Simulation summary

Compound & Symmetry & Case & Theory & Result & observed \\
\hline
YHBr2 & P6_3/mmc, No. 194 & ε_biax = +2.4% in the (0001) plane, all other strains zero & B3PW91 & computed direct band gap 4.877 eV & - \\
MnCo2Sn3 & Cmmm, No. 65 & -1% (100) biaxial strain & PBEsol & lowest q = 0 optical phonon frequency ν_opt (minus sign if imaginary) 86.29 1/cm & - \\
V2Pd & P4/nmm, No. 129 & - & r2SCAN & near-Fermi-level density of states (DOS, window half-width ≈ 0.2 eV) 0.862 states/eV per atom; Drude ħω_p (rms average over x, y and z) 4.598 eV; ħω_p,ab 5.272 eV; intraband plasma energy for polarisation parallel to the c axis 2.800 eV; product of resistivity and electron mean free path, averaged over directions 9.070 10⁻¹⁶ Ω m²; ab-plane ρ × λ 6.955 10⁻¹⁶ Ω m² & - \\
Sc2Au2ZnCu & I4/mmm, No. 139 & - & PBEsol & atomic volume 17 Å3/atom & - \\
Zn2Cl3Br & Pmm2, No. 25 & - & rVV10 & arithmetic mean of the Voigt and Reuss shear moduli 10.15 GPa; VRH Young's modulus 26.34 GPa; Poisson's ratio from the Hill-averaged bulk and shear moduli 0.297 & - \\
MoAu2Cu & P4/mmm, No. 123 & - & mBEEF & near-Fermi-level density of states (DOS, window half-width ≈ 0.2 eV) 0.610 states/eV per atom & - \\
Na2YSbTe4 & P2/m, No. 10 & - & PBEsol & hole conductivity effective mass (directional harmonic mean) 0.295 m₀; arithmetic mean of the Voigt and Reuss shear moduli 18.24 GPa; VRH Young's modulus 45.83 GPa; Poisson's ratio from the Hill-averaged bulk and shear moduli 0.257; speed of sound (longitudinal, polycrystalline) 3.284 km s⁻¹ & - \\
SnGe2SiS8 & P-4, No. 81 & - & optB88-vdW & atomic volume 24 Å3/atom & - \\
Cu2Ge & P-62m, No. 189 & - & r2SCAN & formation energy from the elements 0.1 eV/atom & - \\
GaAl4N2P3 & I-4m2, No. 119 & - & r2SCAN & atomic volume 16 Å3/atom & - \\
Mg2Hg2Se3Te & P3m1, No. 156 & ε_biax = +2% in the (0001) plane, all other strains zero & r2SCAN+D4 & computed direct band gap 0.350 eV & - \\
Pt2CuGa & P4/mmm & - & LDA & atomic volume 14 Å3/atom & - \\
In2Ga3P3TeSe2 & Pmm2, No. 25 & - & HISS & atomic volume 25 Å3/atom & - \\
GaAl2P2Sb & Imm2 & - & LDA & formation energy from the elements -0.4 eV/atom & - \\
BaPdAlGa & R3m, No. 160 & - & PET-MAD-S 1.6 (machine-learned potential) & bulk modulus B0 59 GPa & - \\
SrNiF6 & R-3m, No. 166 & -1.5% (11-20) biaxial strain & MACE-MPA-0+D3(BJ) (machine-learned potential) & atomic volume 13 Å3/atom & unstrained SrNiF6 (R-3m): volume = 12.02 Å³/atom (diffraction) \\